First-principles data

We ran HSE06 on orthorhombic Ge2O7S [Pmn2_1] and found that its computed smallest valence-to-conduction band separation at the same k-point is 5.50 eV and its computed energy gap including spin-orbit interaction is 5.44 eV.
When triclinic C16H13BrN2O4S [P-1] is calculated with HSE06, the computed smallest valence-to-conduction band separation at the same k-point is 2.93 eV and the computed energy gap including spin-orbit interaction is 2.88 eV.
We ran r2SCAN+U on monoclinic rubidium strontium neptunium oxide (Rb2Sr2NpO6) [C2/m] and found that its computed smallest valence-to-conduction band separation at the same k-point is 3.08 eV and its computed energy gap including spin-orbit interaction is 2.75 eV.
When trigonal Na2HfP2O8 [P-3] is calculated with HSE06, the computed smallest valence-to-conduction band separation at the same k-point is 6.92 eV, the computed energy gap including spin-orbit interaction is 6.90 eV and the computed lowest direct energy gap with spin–orbit effects is 6.90 eV.
We ran HSE06 on Co4IrS8 [C2/m] and found that its computed smallest valence-to-conduction band separation at the same k-point is 0.07 eV.
When Li2SrGeS4 [I-42m] is calculated with HSE06, the computed smallest valence-to-conduction band separation at the same k-point is 3.24 eV and the computed energy gap including spin-orbit interaction is 3.24 eV. When it is measured, the optical gap is 3.75 eV (at an unstated temperature, from the absorption edge) and the band gap is 3.75 eV (tetragonal).
We ran HSE06 on MoO3 [P6/mmm] and found that its computed smallest valence-to-conduction band separation at the same k-point is 1.65 eV and its computed energy gap including spin-orbit interaction is 0.88 eV. In the lab, MoO3 (Pnma) shows a band gap of 2.9 eV (crystalline). In the lab, MoO3 (orthorhombic alpha-MoO3, Pnma) shows a smallest direct gap of 3.2 eV (nanostructure, diffuse reflectance spectroscopy).
We ran HSE06 on monoclinic barium manganese gallium fluoride (BaMnGaF7) [C2/c] and found that its computed smallest valence-to-conduction band separation at the same k-point is 5.31 eV.